First-principles data

hexagonal GaS, 2D form, 2-layer by PBE+D3(BJ) -> valence band maximum below the vacuum level 6.0 eV [experimental value: GaS (P63/mmc): ionisation energy = 6.5 eV]
CdTe₂Zn [P3m1, no. 156] by HSE06 -> theoretical widest gap in the density of states around EF 1.727 eV, theoretical occupied-unoccupied gap 1.727 eV
CoPtAl2 [P4/mmm], Fe substituting for Co, 1 in 8 by PBEsol -> ΔE_sub 0.2 eV
GeSiW [I4mm, no. 107], (100) face, t_film = 8.1 Å by PBE (remark: doubtful: it includes the strain energy of another functional's geometry) -> E_surf 2.3 J/m^2
B1 InN by vdW-DF-C09 (remark: doubtful: the gap is so narrow that the bands may be crossed or inverted) -> theoretical band gap 0.1 eV [experimental value: InN (P63mc): band gap = 0.7 eV (photoluminescence)]
Bi₂Ge₂Te₅ [Cm, no. 8] by PBE -> formation energy -0.1 eV atom⁻¹ [experimental value: Bi2Ge2Te5 (P-3m1): formation enthalpy = -210 kJ/mol (powder, 298 K, EMF of concentration cells)]
MnNi [R3̄m, no. 166] by PBEsol (remark: doubtful) -> volume per atom 10 Å³ per atom [experimental value: MnNi (P4/mmm): volume = 11.89 Å³/atom (diffraction)]
AsBr₂Pb₂Rb [P6̄m2, no. 187], (112̄0) face, t_film = 8.6 Å by HSEsol -> valence band maximum below the vacuum level 4.5 eV
HfSSe, 2D form by optB88-vdW (remark: doubtful: it includes the strain energy of another functional's geometry) -> formation energy -1.6 eV atom⁻¹
K₆NbSbSe₈ [R3, no. 146] by PET-OMat-S (machine-learned potential) -> Hill-averaged shear modulus GH 7.40 GPa, polycrystalline Young's modulus (Hill) 18.89 GPa, highest Γ-point phonon frequency of the simulation cell 314.5 cm⁻¹, K₃SbSe₄–K₃NbSe₄ mixing energy (R3c endmembers as reference) -1.627 meV/atom, Poisson's ratio νH in the Hill approximation 0.277, longitudinal wave speed cL in a polycrystal 2.694 km s⁻¹
AsIn₅P₄ [Cm, no. 8], point defect Cuᵢ⁰, pure-element reservoirs, 30-atom supercell by PBE+D3 (remark: doubtful: it includes the strain energy of another functional's geometry) -> defect formation energy 1.9 eV
Ge₃SiSn₂ [P3m1, no. 156], (112̄0) face, 6.3 Å thick hydrogen-passivated film by PBEsol -> centre-to-centre vertical distance between the film's highest and lowest atoms other than hydrogen 4.300 angstrom, minimum interatomic distance excluding H atoms 2.394 angstrom
B31 MnP, (001) face, t_film = 11.7 Å by PBE -> workfunction 4.9 eV
MgS₅Zn₄, (112̄0)-oriented slab, ~8 Å thick, indexed on the ordered crystal's axes, outermost S replaced by Te by PBE+D3(BJ) -> valence band maximum below the vacuum level 5.6 eV
Br₃CsPb [I4/mcm, no. 140], (100) face, t_film = 16.6 Å by LDA -> conduction band minimum below the vacuum level 4.1 eV
GaAl3As4 [Pm] by PBE -> lattice parameter along the a axis 7.024 angstrom, lattice constant b 4.059 angstrom, unit-cell parameter c 13.45 angstrom, β (conventional cell) 100.1 degrees